DFT results

When a zinc-on-lithium substitution (site 2 of 2) in monoclinic Li4CuFeCl8 [C2/m] (on 1 of 8 sublattice sites) is calculated with DFT (PBEsol), the cell parameter a is 11.25 angstrom, the b lattice parameter is 4.999 angstrom, the cell parameter along the c axis is 10.33 angstrom, the ⟨dNN⟩ (dopant site, 6-fold coordination) is 2.448 angstrom and the volumetric strain based on volume per atom is 0.629 %.
Measurements on NbC (Fm-3m) find a mean surface energy of 2.35 J/m². We ran DFT (PBEsol) on the (110) surface of rock-salt NbC [Fm-3m] (11.0 Å film) and found that its surface energy σ is 3.35 J m-2.
When tetragonal ordered In0.5Ga0.5N [P4/mmm] is calculated with DFT-LDA (remark: doubtful: it includes the strain energy of another functional's geometry), the excess enthalpy over a mechanical mixture of Fm-3m GaN and Fm-3m InN is 123.9 meV per atom.
We ran DFT (PBEsol) on the (11-20) face of rhombohedral ordered In0.4Al0.6As [R3m] (8.3 Å thick film) and found that its electron affinity χ is 4.13 eV.
When monoclinic GaAlO3 [C2/m] is calculated with DFT (PBEsol), the minimum interatomic distance is 1.836 angstrom.
We ran DFT-LDA on the (11-20) face of anti-CdI2-type Ag2F (5.9 Å thick film) (remark: doubtful: it includes the strain energy of another functional's geometry) and found that its surface energy σ is 1.01 J m-2.
When hexagonal LaZn3Pt2 [P6/mmm] is calculated with DFT (PBE) (remark: doubtful: it includes the strain energy of another functional's geometry), the E_form is -0.72 eV/atom.
When trigonal TiSiC2 [P3m1] is calculated with HSE06 hybrid DFT, the calculated energy band gap is 1.86 eV.
We ran MACE-MPA-0+D3(BJ) (machine-learned potential) on HfZrBr4Cl4 [P2] and found that its B0 is 13 GPa.
We ran DFT (PBE) on orthorhombic PbFe2S3 [Cmcm] and found that its calculated energy band gap is 0.00 eV.
When a neutral fluorine vacancy (next to 1 Mn and 2 Ni) in orthorhombic MnNiF4 [Cmmm] (24 atoms per supercell) is calculated with mBJ (remark: not the ground state), the total spin moment per cell is 27 μ_B and the maximum local spin moment is 4.714 μ_B.
In experiments on Au (Fm-3m), the shear modulus is 27 GPa, the Young's modulus is 78 GPa (isotropic), the C11 is 186 GPa (single crystal, 298 K, adiabatic), the C12 is 166 GPa (single crystal), the C44 is 42 GPa (cubic, single crystal, 296.5 K) and the Poisson's ratio is 0.44 (fcc). We ran EAM (force field) on Au and found that its Hill shear modulus is 27.53 GPa, its isotropic Young's modulus in the Voigt–Reuss–Hill (VRH) scheme is 78.29 GPa, its second-order elastic constant C11 is 186.5 GPa, its second-order elastic constant C12 is 157.5 GPa, its second-order elastic constant C44 is 42.20 GPa and its Poisson's ratio (Voigt–Reuss–Hill average) is 0.422.